DFT results

- C2LiSc2Ta in P63/mmc, No. 194: r2SCAN mean atomic volume 16.0 Å³/atom
- I6RbZr3 in P-1, No. 2: r²SCAN+D3 mean atomic volume 35.0 Å³/atom
- BaMnO4 (barium manganate) in I41/a, No. 88: r2SCAN mean atomic volume 15.5 Å³/atom [lab value: BaMnO4 (Pnma): volume 15.10 Å³/atom (diffraction)]
- LuOF (lutetium oxyfluoride) in P-3m1, No. 164, spin-restricted: HSE06+D3 mean atomic volume 12.5 Å³/atom
- AlFGeSr in P3m1, No. 156: r2SCAN mean atomic volume 20.7 Å³/atom
- GeNi3Pt3Si2 in P-62m, No. 189, spin-restricted: r2SCAN mean atomic volume 12.9 Å³/atom
- Mg2Sb2Yb in P-3m1, No. 164: r²SCAN+rVV10 mean atomic volume 27.5 Å³/atom [lab value: volume 28.24 Å³/atom (diffraction)]
- As4F2Hf2O13 in C2, No. 5: r²SCAN+rVV10 mean atomic volume 15.8 Å³/atom
- K2P2Sn in Ibam, No. 72: PBE mean atomic volume 32.3 Å³/atom
- SrI2-type calcium chloride: r²SCAN+rVV10 mean atomic volume 24.5 Å³/atom [lab value: CaCl2 (Pnnm): volume 28.09 Å³/atom (diffraction)]
- CsF5Ti in C2/m, No. 12: r2SCAN mean atomic volume 17.3 Å³/atom
- GaGeY3 in Pmc21, No. 26: r2SCAN mean atomic volume 24.9 Å³/atom
- Pa3Os2RhP3 in P3m1: PBEsol mean atomic volume 17.7 Å³/atom
- WO2Cl2 (tungsten dichloride dioxide) in Fmm2, No. 42: r²SCAN+rVV10 mean atomic volume 20.6 Å³/atom
- In2BrCl in Amm2: r²SCAN+rVV10 mean atomic volume 29.8 Å³/atom
- B2BeCrV in P42/mnm, No. 136: r2SCAN mean atomic volume 8.7 Å³/atom
- KGaTeO5 in P-1: r2SCAN mean atomic volume 15.0 Å³/atom
- CuMn2Se4 in Fd-3m, No. 227: r2SCAN mean atomic volume 20.4 Å³/atom
- Fe3Li4NiO8 in C2/m, No. 12: r2SCAN mean atomic volume 8.9 Å³/atom
- LiO5RbSi2 in Pca21, No. 29: r2SCAN mean atomic volume 13.6 Å³/atom
- F6NiTi in R-3, No. 148: r2SCAN mean atomic volume 12.5 Å³/atom
- MoO3Sc in R3c, No. 161: r2SCAN mean atomic volume 11.7 Å³/atom
- AgBr6Cs2Fe in Fm-3m, No. 225: r²SCAN+rVV10 mean atomic volume 30.7 Å³/atom
- CoFeO3 in C2/m, No. 12: r²SCAN+U mean atomic volume 10.8 Å³/atom
- Os3P2Y in P6/mmm, No. 191: r2SCAN mean atomic volume 15.8 Å³/atom
- NiFeO2(OH)2 in Fdd2: r2SCAN mean atomic volume 7.8 Å³/atom
- B10Co2Hf3Zr4 in Cmmm, No. 65, spin-restricted: r2SCAN mean atomic volume 11.3 Å³/atom
- ZrOF2 in P4/mmm: r²SCAN+rVV10 mean atomic volume 17.3 Å³/atom
- FeNiP in P-62m, No. 189: PBE mean atomic volume 11.0 Å³/atom
- BiBr2SeTl in Pnma, No. 62: r²SCAN+rVV10 mean atomic volume 31.5 Å³/atom
- AgCu2O8PbPd3 in C2/m, No. 12: r2SCAN mean atomic volume 14.5 Å³/atom
- LiMoO2 in C2/m, No. 12: r2SCAN mean atomic volume 9.1 Å³/atom